DFT results

* NiAs-type SnCu [P63/mmc], at 4 GPa: SevenNet-l3i5 (machine-learned potential) volume 18 Å³ per atom [lab value: SnCu (P63/mmc) at ambient pressure: volume 19.33 Å³/atom (diffraction)]
* orthorhombic SiGe [Pmma], -1.5% biaxial strain in the (001) plane: GFN1-xTB (tight binding) volume 23 Å³ per atom
* TiAgIn2 [P3m1]: optB88-vdW volume 21 Å³ per atom
* trigonal La$_{2}$Se$_{2}$S [P$\bar{3}$m1]: SevenNet-l3i5 (machine-learned potential) (remark: doubtful: it relaxed to a cell whose proportions differ from the given one's by over 8%) volume 28 Å³ per atom
* α-molybdenum diboride [P6/mmm], at 5 GPa: PET-OMAD-S (machine-learned potential) volume 8 Å³ per atom [lab value: MoB2 (P6/mmm) at ambient pressure: volume 8.14 Å³/atom (diffraction)]
* face-centered cubic silver: MACE-MPA-0 (machine-learned potential) volume 18 Å³ per atom [lab value: volume 16.87 Å³/atom (diffraction)]
* tetragonal Nb-Ru-Rh-Al compound NbRuRhAl [P4mm]: r²SCAN volume 15 Å³ per atom
* zinc blende beryllium selenide [F$\bar{4}$3m]: r²SCAN volume 17 Å³ per atom
* cubic AlB$_{3}$N$_{4}$ [P$\bar{4}$3m]: PBEsol volume 7 Å³ per atom
* lonsdaleite silicon, +1% uniaxial strain along [11-20]: MACE-MPA-0 (machine-learned potential) volume 21 Å³ per atom [lab value: unstrained Si (Fd-3m): volume 20.02 Å³/atom (298 K, diffraction)]
* HfNbN2 [P-6m2]: r²SCAN volume 11 Å³ per atom
* half-Heusler titanium cobalt antimonide: LDA volume 16 Å³ per atom
* Tl₂NaRhF₆ [Fm3̄m, cubic]: r²SCAN volume 15 Å³ per atom [lab value: volume 15.49 Å³/atom (diffraction)]
* β-brass (CuZn) [Pm-3m]: r²SCAN volume 13 Å³ per atom [lab value: volume 12.77 Å³/atom (diffraction)]
* L12 Pt$_{3}$Ag: TPSS volume 16 Å³ per atom [lab value: volume 14.83 Å³/atom (diffraction)]
* cubic aluminum antimonide, at 2 GPa: PBEsol volume 28 Å³ per atom [lab value: AlSb (F-43m) at ambient pressure: volume 28.86 Å³/atom (diffraction)]